{"formula": "MgCd2BeTe4", "sg": "Cm", "xc": "MACE-MPA-0+D3(BJ) (machine-learned potential)", "G_VRH [GPa]": 13.54, "polycrystalline Young's modulus (Hill) [GPa]": 37.01, "ν_H": 0.367, "v_L (polycrystal) [km s⁻¹]": 3.534, "polycrystalline shear wave velocity [km s⁻¹]": 1.622, "Debye temperature from elastic constants [K]": 173.2}
{"formula": "Pd₃Rh₃SbBi₅", "sg": "No. 8", "xc": "MACE-MPA-0 (machine-learned potential)", "G_VRH [GPa]": 30.81, "polycrystalline Young's modulus (Hill) [GPa]": 83.49, "ν_H": 0.355, "v_L (polycrystal) [km s⁻¹]": 3.480, "polycrystalline shear wave velocity [km s⁻¹]": 1.650, "Debye temperature from elastic constants [K]": 197.4}
{"formula": "half-Heusler ZnLiAs", "sg": "No. 216", "xc": "SevenNet-l3i5 (machine-learned potential)", "G_VRH [GPa]": 30.65, "polycrystalline Young's modulus (Hill) [GPa]": 77.05, "single-crystal elastic constant C11 [GPa]": 85.67, "single-crystal elastic constant C12 [GPa]": 36.45, "single-crystal elastic constant C44 [GPa]": 35.49, "ν_H": 0.257}
{"formula": "Sn", "sg": "No. 194", "xc": "GGA-PBEsol", "G_VRH [GPa]": 22.24, "polycrystalline Young's modulus (Hill) [GPa]": 56.79, "single-crystal elastic constant C11 [GPa]": 74.31, "single-crystal elastic constant C12 [GPa]": 29.78, "single-crystal elastic constant C13 [GPa]": 22.50, "single-crystal elastic constant C33 [GPa]": 82.78, "experiment": "Sn (I41/amd): Young's modulus 50 GPa; Sn (tetragonal, I41/amd): shear modulus 20.38 GPa (polycrystal)"}
{"formula": "Ga3SbAs2", "sg": "P3m1", "xc": "GGA-PBEsol", "G_VRH [GPa]": 34.91, "polycrystalline Young's modulus (Hill) [GPa]": 87.98, "single-crystal elastic constant C11 [GPa]": 110.2, "single-crystal elastic constant C12 [GPa]": 40.72, "single-crystal elastic constant C13 [GPa]": 30.56, "single-crystal elastic constant C33 [GPa]": 126.5}
{"formula": "Hf₄SSe₇", "sg": "No. 8", "xc": "MACE-MPA-0+D3(BJ) (machine-learned potential)", "G_VRH [GPa]": 26.48, "polycrystalline Young's modulus (Hill) [GPa]": 63.05, "ν_H": 0.190}
{"formula": "BaZrO3", "sg": "Pm-3m", "case": "on the lattice of BaMoO3", "xc": "GGA-PBEsol", "G_VRH [GPa]": 133.2, "polycrystalline Young's modulus (Hill) [GPa]": 342.0, "single-crystal elastic constant C11 [GPa]": 520.8, "single-crystal elastic constant C12 [GPa]": 135.4, "single-crystal elastic constant C44 [GPa]": 103.6, "experiment": "unstrained BaZrO3 (Pm-3m): Young's modulus 243 GPa; unstrained BaZrO3 (cubic perovskite, Pm-3m): shear modulus 103 GPa"}
{"formula": "Al2SiO5", "sg": "C2/c", "xc": "rigid-ion Morse (force field)", "G_VRH [GPa]": 115.3, "polycrystalline Young's modulus (Hill) [GPa]": 302.9, "ΔE relative to P1̄ [meV per atom]": 89.23, "experiment": "Al2SiO5 (sillimanite, Pnma): shear modulus 92.86 GPa (single crystal, 298 K, Hill average from single-crystal elastic constants, Brillouin scattering), Young's modulus 236 GPa (single crystal, isotropic average)"}
{"formula": "Hg₃SSeTe", "sg": "No. 156", "xc": "GGA-PBE", "G_VRH [GPa]": 13.10, "polycrystalline Young's modulus (Hill) [GPa]": 35.47, "single-crystal elastic constant C11 [GPa]": 61.76, "single-crystal elastic constant C12 [GPa]": 30.76, "single-crystal elastic constant C13 [GPa]": 27.49, "single-crystal elastic constant C33 [GPa]": 70.28}
{"formula": "VTa₃S₁₀", "sg": "No. 6", "xc": "PET-MAD-S 1.6 (machine-learned potential)", "remark": "doubtful: it relaxed to a cell whose proportions differ from the given one's by over 8%", "G_VRH [GPa]": 8.88, "polycrystalline Young's modulus (Hill) [GPa]": 22.86, "ν_H": 0.288, "v_L (polycrystal) [km s⁻¹]": 2.785, "polycrystalline shear wave velocity [km s⁻¹]": 1.520, "Debye temperature from elastic constants [K]": 165.8}
{"formula": "TiZrPb₂O₆", "sg": "No. 99", "xc": "GGA-PBE", "G_VRH [GPa]": 33.64, "polycrystalline Young's modulus (Hill) [GPa]": 87.00, "ΔE relative to Pmm2 [meV per atom]": -7.80, "ν_H": 0.293, "v_L (polycrystal) [km s⁻¹]": 3.908, "experiment": "PbZr0.5Ti0.5O3 (alloy): shear modulus 30 GPa (ceramic, sample possibly porous)"}
{"formula": "HfZrC2", "sg": "P4/mmm", "xc": "MACE-MPA-0 (machine-learned potential)", "G_VRH [GPa]": 195.9, "polycrystalline Young's modulus (Hill) [GPa]": 476.5, "single-crystal elastic constant C11 [GPa]": 536.6, "single-crystal elastic constant C12 [GPa]": 152.4, "single-crystal elastic constant C13 [GPa]": 148.8, "single-crystal elastic constant C33 [GPa]": 544.1}
{"formula": "cubic CsPbCl3", "sg": "Pm-3m", "xc": "PET-OMAD-S (machine-learned potential)", "G_VRH [GPa]": 9.89, "polycrystalline Young's modulus (Hill) [GPa]": 26.25, "single-crystal elastic constant C11 [GPa]": 59.46, "single-crystal elastic constant C12 [GPa]": 8.17, "single-crystal elastic constant C44 [GPa]": 4.56, "ν_H": 0.327, "experiment": "shear modulus 5.67 GPa (cubic perovskite, 323 K, Hill average of single-crystal constants, pulse ultrasonic elastic constants), C44 5.04 GPa (by ultrasound), Poisson's ratio 0.373 (cubic perovskite, 323 K, Hill average of single-crystal constants, pulse ultrasonic elastic constants)"}
{"formula": "Pb₂STe", "sg": "No. 166", "xc": "GGA-PBEsol", "G_VRH [GPa]": 29.09, "polycrystalline Young's modulus (Hill) [GPa]": 73.51, "single-crystal elastic constant C11 [GPa]": 89.29, "single-crystal elastic constant C12 [GPa]": 27.37, "single-crystal elastic constant C13 [GPa]": 40.21}
{"formula": "VBiO₄", "sg": "No. 10", "xc": "GGA-PBE", "G_VRH [GPa]": 49.64, "polycrystalline Young's modulus (Hill) [GPa]": 133.9, "ν_H": 0.348, "v_L (polycrystal) [km s⁻¹]": 5.631, "polycrystalline shear wave velocity [km s⁻¹]": 2.716, "Debye temperature from elastic constants [K]": 383.4}
{"formula": "ZnCdTe₂", "sg": "No. 156", "xc": "GGA-PBE", "G_VRH [GPa]": 15.21, "polycrystalline Young's modulus (Hill) [GPa]": 40.27, "single-crystal elastic constant C11 [GPa]": 57.09, "single-crystal elastic constant C12 [GPa]": 30.50, "single-crystal elastic constant C13 [GPa]": 23.36}